Simulation summary

Ga6RhSr2, slab cut parallel to the (10-10) plane, thickness ≈ 10 Å, indices referred to the ordered cell, Sn substituted for the outermost Ga
functional: vdW-DF-cx
computed band gap: 0.0 eV

ordered Ta0.875Nb0.125C (R-3m)
functional: HISS
density of states within about 0.4 eV of the Fermi level: 0.254 states/eV per atom

Mg2PtSr (Cmcm), (001) slab, d_slab = 4.1 Å
functional: r²SCAN+SOC
remark: doubtful: it includes the strain energy of another functional's geometry
surface energy: 0.8 J/m2

β-AgGaO2, (100) slab, d_slab = 13.6 Å
functional: SCAN+rVV10
remark: doubtful: it includes the strain energy of another functional's geometry
surface energy: 1.1 J/m2

Ni2P2Ta (P-3m1)
functional: r²SCAN
volume: 13 Å³/atom

CrMnSi2Y (I-4m2), neutral Cr vacancy, 25-atom supercell, elemental reference states
functional: HSE06
remark: doubtful: it includes the strain energy of another functional's geometry
defect formation energy: 1.6 eV

Ge2Pd2Pt (Cmc2_1), (010) slab, d_slab = 13.6 Å
functional: rev-vdW-DF2
remark: doubtful: it includes the strain energy of another functional's geometry
surface energy: 1.2 J/m2

Au3Sb2 (R-3m), As substituting for Sb, 1 in 14
functional: r²SCAN+SOC
density of states within about 0.4 eV of the Fermi level: 0.431 states/eV per atom

Al2CuNi (P4/mmm)
functional: HSE06
density of states within about 0.2 eV of the Fermi level: 0.168 states/eV per atom
mean Fermi velocity: 12.74 10⁵ m/s

C3Mo2NbW3 (P3m1), neutral Mo vacancy (site 1 of 2), 36-atom supercell, elemental reference states
functional: PBEsol
defect formation energy: 4.1 eV

hexagonal La2O3 (P-3m1), (10-11) slab, d_slab = 8.9 Å
functional: r²SCAN
ionization energy: 2.4 eV

Mg4Pt3 (R-3m), (0001) slab, d_slab = 7.1 Å
functional: PBEsol
remark: doubtful
density of states within about 0.2 eV of the Fermi level: 0.361 states/eV per atom

O3PbTi (P2_1/m)
functional: SCAN+rVV10
volume: 14 Å³/atom
experimental value: O3PbTi (P4mm): volume 12.62 Å³/atom (298 K, diffraction)

Pt4Cu (I4/m), (100) surface, 9.1 Å film
functional: LDA
density of states within about 0.2 eV of the Fermi level: 1.547 states/eV per atom

CsLiFeS2 (Cmme)
functional: HISS
computed widest gap near the Fermi level: 3.071 eV
computed gap between filled and empty levels: 3.071 eV
largest spin moment on one atom: 3.595 μB

Ga2Hf6Zn (P-62m), neutral Ga-on-Hf antisite (4-fold site), 27-atom supercell, elemental reference states
functional: PET-OMat-S (machine-learned potential)
remark: doubtful: it relaxed to a cell whose proportions differ from the given one's by over 8%
defect formation energy: -0.1 eV